According to DFT (PBEsol), the sodium lanthanum manganese oxide NaLaMn2O6 (space group #123) (remark: not the ground state; doubtful) has a density of electronic states g(E) within roughly 0.2 eV on either side of the Fermi level of 0.172 states/eV per atom and a spin polarization around the Fermi energy of 98.53 %.
According to DFT (PBEsol), MnPtGa intermetallic (space group #194) (uniaxial strain ∥ [1-100]: -1%) has a density of electronic states g(E) within roughly 0.2 eV on either side of the Fermi level of 0.576 states/eV per atom, a spin polarization around the Fermi energy of -31.42 %, a largest local magnetic moment (spin contribution) of 3.262 μ_B, a total energy per atom referenced to zero strain of 0.706 meV per atom and a σ (uniaxial, tension positive) of -1.616 GPa.
At the MACE-MPA-0 (machine-learned potential) level, the magnesium zinc oxide MgZn5O6 (space group #8) (uniaxial strain ∥ [100]: -2%) shows a volume of 12.3 Å³ per atom.
At the DFT (PBEsol) level, Ga3Al2AsSb4 (space group #44) shows a formation enthalpy of -0.15 eV/atom.
According to PET-MAD-S 1.6 (machine-learned potential), the potassium scandium zinc fluoride KScZn2F8 (space group #8) has a formation enthalpy of -3.16 eV/atom.
According to DFT (PBE), the scandium indium nitride Sc2InN3 (space group #164) (at a pressure of 3 GPa) has a lowest optical phonon frequency at Γ (imaginary shown as negative) of 117.7 cm-1.
At the r2SCAN meta-GGA level, Cd2AsCl (space group R-3m) shows a density of electronic states g(E) within roughly 0.2 eV on either side of the Fermi level of 0.165 states/eV per atom and a Fermi velocity averaged over the Fermi surface of 5.157 10⁵ m/s.
According to HSE06 hybrid DFT, TaNbO5 (space group Pm) (+1.6% biaxial strain in the (001) plane) has a calculated bandgap of 2.86 eV.
According to DFT (PBEsol), NiAs-type AuSn (remark: without LO-TO splitting) has a highest optical phonon frequency at Γ of 162 cm-1.
According to HSE06@PBE, PbGeO2 (space group Cmc21) has a calculated bandgap of 2.32 eV.
According to DFT (PBEsol), Gd2AsO2 (space group #139) has a net magnetic moment μ of 2.79 μB/atom.
According to MACE-MPA-0 (machine-learned potential), the yttrium scandium indium nitride YSc2InN4 (space group #10) (+0.75% biaxial strain parallel to (001)) has a total energy per atom referenced to zero strain of 1.803 meV per atom and a direction-averaged in-plane stress σ_ip (positive for tension) of 2.987 GPa.
According to WC, the lithium tantalum niobium oxide Li2TaNbO6 (space group #5) (uniaxial strain ∥ [010]: +1%) has a volume of 12.0 Å³ per atom.
According to SCAN, the potassium scandium niobium oxide KScNb2O6 (space group #38) has a calculated bandgap of 0.00 eV.
According to r2SCAN+rVV10, the titanium vanadium sulfide TiVS4 (space group #164) has a density of electronic states g(E) within roughly 0.2 eV on either side of the Fermi level of 0.244 states/eV per atom, a spin polarization around the Fermi energy of 42.72 % and a largest local magnetic moment (spin contribution) of 1.131 μ_B.
At the rVV10 level, Sn3C2Ge (space group P3m1) (at 2 GPa) shows a calculated bandgap of 0.00 eV.
According to PET-OMat-S (machine-learned potential), the praseodymium aluminum oxide PrAlO3 (space group #167) has a volume of 11.0 Å³ per atom. When PrAlO3 (R-3c) is measured, the volume is 10.78 Å³/atom (diffraction).
At the PBE0@PBE level, a 2D form of BiSb5S9 shows a calculated bandgap of 1.75 eV.
According to PBE+SOC, a 2D form of ordered GaSe0.5S0.5 (in-plane ε_xx = ε_yy = +2%) (remark: doubtful) has a hole effective mass (harmonic mean over directions) of 2.824 m_e.
At the DFT (PBEsol) level, ZrTi3Si3Ge (space group Pm) shows a density of electronic states g(E) within roughly 0.2 eV on either side of the Fermi level of 0.369 states/eV per atom.
According to DFT-LDA, a 2D form of In2TaNbP4Cl4 (remark: doubtful: it includes the strain energy of another functional's geometry) has a formation enthalpy of -0.45 eV/atom.
At the r2SCAN meta-GGA level, beta-Ge3N4 (+2.4% biaxial strain parallel to (0001)) shows an average electron effective mass of 0.22 m_e.
At the DFT (PBEsol) level, ordered Si2.5Ge0.5C2 (space group #160) (remark: doubtful) shows a density of electronic states g(E) within roughly 0.2 eV on either side of the Fermi level of 0.133 states/eV per atom.
At the DFT (PBE) level, Cd3B2Pb3C2 (space group P-6m2) (at 4 GPa) shows a volume of 19.0 Å³ per atom.